According to r2SCAN, VSBr [I-4m2, #119] has a volume of 22.1 Å³/atom.
At the HSE06 level, Te<sub>5</sub>O<sub>4</sub>F<sub>22</sub> [I4<sub>1</sub>/a, #88] shows a calculated band gap of 5.38 eV.
According to r2SCAN, CaNi<sub>2</sub>Cu<sub>3</sub> intermetallic [P6/mmm, #191] has a density of 6.87 g/cm³, an energy above competing phases of 24 meV/atom, a cohesive energy of 3.93 eV/atom and a states at Fermi level of 0.45 per eV per atom.
According to r2SCAN+rVV10, the (111) surface of PbPo [Fm-3m] has a surface energy of 0.44 J/m2.
According to Boltzmann equation in PET-MAD, on a structure that the potential relaxed and DFT didn't, hexagonal CrSi<sub>2</sub> (temperature: 300) has a share of the lattice thermal conductivity that is tunnelling between modes at 300 K by the Boltzmann equation in a learned potential of 2.14 %, a share of the heat-carrying phonons' scattering that is by four-phonon collisions at 300 K by the Boltzmann equation in a learned potential of 6.4 %, a free path beyond which half of the heat is carried at 300 K by the Boltzmann equation in a learned potential of 29.7 nm, a lattice thermal conductivity along a at 300 K by the Boltzmann equation in a learned potential of 16.27 W/(m K), a lattice thermal conductivity along b at 300 K by the Boltzmann equation in a learned potential of 16.27 W/(m K) and a lattice thermal conductivity along c at 300 K by the Boltzmann equation in a learned potential of 24.88 W/(m K). Experiment gives CrSi2 (P6222) a thermal conductivity of 10.5 W/(m K) (single crystal, in the basal plane, 300 K, less the electrons' part) and a thermal conductivity of 14.5 W/(m K) (single crystal, along c, 300 K, less the electrons' part).
At the Boltzmann equation in r2SCAN, with Sm's mass set to 24 level, SmCrB4 [Pbam] (temperature: 300, mass of: Sm, mass: 24.0) shows a mean width of the phonons, as a share of their frequency, at 300 K by the Boltzmann equation in r2SCAN, with one element's mass changed of 0.27 %, a share of the lattice thermal conductivity that is tunnelling between modes at 300 K by the Boltzmann equation in r2SCAN, with one element's mass changed of 0.72 %, a share of the heat-carrying phonons' scattering that is by four-phonon collisions at 300 K by the Boltzmann equation in r2SCAN, with one element's mass changed of 0.70 % and a free path beyond which half of the heat is carried at 300 K by the Boltzmann equation in r2SCAN, with one element's mass changed of 161.2 nm.
At the G0W0@r2SCAN level, Hf<sub>3</sub>NbC<sub>4</sub> (hafnium niobium carbide) [Pm-3m, #221] shows a lifetime of electrons at 2 eV by G0W0 of 7.7 fs, an inelastic mean free path of electrons at 2 eV by G0W0 of 4.5 nm, an inelastic mean free path of electrons at 5 eV by G0W0 of 1.4 nm, a lifetime of holes at 2 eV by G0W0 of 17.3 fs and an inelastic mean free path of holes at 2 eV by G0W0 of 13.1 nm.
According to DD-RSH-CAM with spin-orbit coupling, Cd3ZnS4 [P-43m] has a calculated band gap of 2.91 eV.
According to r2SCAN+rVV10, TiW<sub>2</sub>O<sub>8</sub> (titanium tungsten oxide) [C2/c, #15] has a volume of 11.7 Å³/atom.
According to r2SCAN+rVV10, La<sub>3</sub>Au<sub>3</sub>Bi<sub>4</sub> intermetallic [I-43d, #220] has a formation energy of -0.95 eV/atom.
At the the bands' velocities (r2SCAN, with PBEsol's spin-orbit correction) level, Rh3Te2 [Cmcm] shows a plasma energy in r2SCAN of 3.54 eV.
At the r2SCAN level, Rb2Mn3O4 [C2/c] shows a largest atomic moment of 3.83 μB, a magnetisation of 0.00 T and a lead of parallel spins over the best other order of -201 meV per magnetic atom.